Computed values

With PBE, we obtain for monoclinic ScInGaN₃ [P2₁/m] (remark: without LO-TO splitting) a highest zone-center phonon of 614 cm-1. Calculations on orthorhombic PdNiGeSi [Pmc2₁] with PET-OMat-S (machine-learned potential) (remark: without LO-TO splitting) yield a highest zone-center phonon of 336 cm-1. Calculations on rhombohedral ordered Mg₀.₄Cd₀.₄Hg₀.₂S [R3m] with PET-MAD-S 1.6 (machine-learned potential) (remark: without LO-TO splitting) yield a highest zone-center phonon of 378 cm-1. With PET-OMat-S (machine-learned potential), we obtain for GaAl4As5 [Imm2] (remark: without LO-TO splitting) a highest zone-center phonon of 356 cm-1. With SevenNet-0 (machine-learned potential), we obtain for orthorhombic ordered Zr₀.₅Ti₀.₅Si [Pmn2₁] (remark: without LO-TO splitting) a highest zone-center phonon of 371 cm-1. Calculations on rhombohedral MgScGaO₄ [R3m] with SevenNet-0 (machine-learned potential) (remark: without LO-TO splitting) yield a highest zone-center phonon of 642 cm-1. With PBE, we obtain for YCuCoP2 [I-4m2] (remark: without LO-TO splitting) a highest zone-center phonon of 364 cm-1. Calculations on Hf4ZrC5 [C2/m] with PET-OMAD-S (machine-learned potential) (remark: without LO-TO splitting) yield a highest zone-center phonon of 643 cm-1. With PBE, we obtain for rhombohedral TiNbRu₄Al₂ [R-3m] (remark: without LO-TO splitting) a highest zone-center phonon of 310 cm-1. Calculations on rhombohedral Zn₂NCl [R3m] with PET-OMAD-S+D3(BJ) (machine-learned potential) (remark: without LO-TO splitting) yield a highest zone-center phonon of 608 cm-1. Experiment gives MgSiO3 (R-3) a highest zone-centre phonon of 802 cm⁻¹ (powder, 293 K, Raman spectroscopy). With rigid-ion Morse (force field), we obtain for monoclinic magnesium metasilicate [C2/m] (remark: without LO-TO splitting) a highest zone-center phonon of 924 cm-1. With PBEsol, we obtain for rhombohedral ordered AlP₀.₂₅As₀.₅Sb₀.₂₅ [R3m] (remark: without LO-TO splitting) a highest zone-center phonon of 422 cm-1.